Simulation summary

With PET-OMat-S (machine-learned potential), we obtain for Si3C2Sn (space group I-4m2) an E_form of 0.18 eV/atom.
Calculations on HgNaP (space group P4/nmm, tetragonal) with revPBE yield a theoretical E_gap of 0.00 eV.
Calculations on In6SSe3Te2 (space group Cm, monoclinic) with r2SCAN+rVV10 (remark: doubtful: it includes the strain energy of another functional's geometry) yield an E_form of -0.58 eV/atom.
Calculations on GeHf2O8Sn (space group Immm, orthorhombic) (+1% (100) biaxial strain) with r2SCAN yield an average volume per atom of 11.8 Å^3/atom.
With PET-MAD-S 1.6 (machine-learned potential), we obtain for Au4BiSn (space group R3, rhombohedral) (P = 8 GPa) an average volume per atom of 19.7 Å^3/atom.
As measured, unstrained O3Te (R-3c) has a = 4.901, c = 13.03 Å (powder X-ray diffraction) and a density of 5.08 g/cm³ (288 to 298 K). Calculations on O3Te (space group R-3c, rhombohedral) (-4.5% (0001) biaxial strain) with PBEsol yield a unit-cell parameter a of 4.742 Å, a cell parameter along the c axis of 13.53 Å, a density of 6.642 g cm⁻³, an average nearest-neighbor distance of 1.928 Å, a shortest Te–X distance (X in the first shell) of 1.928 Å and a longest Te–X distance (X = first-shell neighbor) of 1.928 Å.
Calculations on Al4NbTi3 (space group P4/mmm, tetragonal) with PBE yield an average volume per atom of 16.4 Å^3/atom.
Calculations on NNaO2 (space group Imm2, orthorhombic) (+1.6% [010] uniaxial strain, lateral dimensions fixed) with PBEsol yield an electron effective mass m* of 2.97 m_e.
Calculations on Fe2Li5Mn5O12 (space group C2, monoclinic) with PBE+U yield a net magnetization of 0.17 Bohr magnetons per atom.
With PBE, we obtain for CoFe2Pd (space group R3m, rhombohedral) (lattice parameters set to Fe2CoNi values) an average nearest-neighbor distance of 2.460 Å and a mean distance d_avg of the 12 nearest atoms from the Pd site of 2.563 Å.
Calculations on HfN2Ta (space group Amm2, orthorhombic) (uniaxial [001] strain of +2%) with PW91 yield an electronic density of states near the Fermi level (within about 0.4 eV) of 0.315 states/eV per atom.
With r2SCAN, we obtain for AuCoNi2Si4 (space group Pm, monoclinic) (-3% (001) biaxial strain) an electronic density of states near the Fermi level (within about 0.2 eV) of 0.321 states/eV per atom, a strain energy of 22.17 meV/atom and a mean in-plane normal stress in the tension-positive convention of -9.497 GPa.
With PBEsol, we obtain for KSrHfBiO6 (space group F-43m) (remark: doubtful: it includes the strain energy of another functional's geometry) an E_form of -2.33 eV/atom.
With PBE+D3(BJ), we obtain for AlGa3S6 (space group Cm, monoclinic) an electron effective mass m* of 0.18 m_e.
With PBEsol, we obtain for a sheet of VMoS3Se (remark: doubtful) a workfunction of 5.89 eV.
With PBE, we obtain for Si8TaTi3Zr4 (space group Pm, monoclinic) a mean distance d_avg of the 7 nearest atoms from the Ta site of 2.717 Å.
Calculations on BN (space group P63/mmc, hexagonal) (+0.5% (0001) biaxial strain) with rVV10 yield an electron effective mass m* of 0.55 m_e.
In experiments on HfN (Fm-3m), the bulk modulus is 260 GPa. With PBE, we obtain for rock-salt HfN (space group Fm-3m) an incompressibility of 270 GPa.
With LDA, we obtain for Pb2SSe (space group R-3m, rhombohedral) a stiffness matrix element C33 of 89.99 GPa, a stiffness matrix element C44 of 55.37 GPa, a Poisson's ratio (Voigt–Reuss–Hill average) of 0.259, an isotropic aggregate VP of 3.595 km/s, a polycrystalline shear wave velocity of 2.050 km/s and a Debye characteristic temperature from elastic data of 229.7 K.
Calculations on Sc2O2Se (space group I4/mmm) (at 10 GPa) with PBEsol yield an electron effective mass m* of 3.31 m_e.
With SevenNet-l3i5 (machine-learned potential), we obtain for O4Pb2Ru (space group I4/mmm, tetragonal) (remark: without LO-TO splitting) a top zone-centre optical mode of 557 1/cm.
With SevenNet-0 (machine-learned potential), we obtain for D1a MoNi4 an E_form of -0.14 eV/atom.
Calculations on CoFe2Ni (space group P3m1, trigonal) with MACE-MPA-0 (machine-learned potential) yield a VRH shear modulus G of 48.65 GPa, a Young's modulus (Voigt–Reuss–Hill average) of 132.5 GPa, a stiffness matrix element C11 of 226.5 GPa, a stiffness matrix element C12 of 152.6 GPa, a stiffness matrix element C13 of 91.87 GPa and a stiffness matrix element C33 of 319.2 GPa.
When AlN (P63mc) is measured, the Poisson's ratio is 0.24 (ceramic), the longitudinal speed of sound is 10.92 km/s (single crystal, average of measured single-crystal elastic constants), the transverse speed of sound is 6280 m/s (ceramic) and the Debye temperature is 1150 K (298 K). With PBE, we obtain for AlN (space group Fm-3m) a Poisson's ratio (Voigt–Reuss–Hill average) of 0.157, an isotropic aggregate VP of 11.52 km/s, a polycrystalline shear wave velocity of 7.352 km/s and a Debye characteristic temperature from elastic data of 1182 K.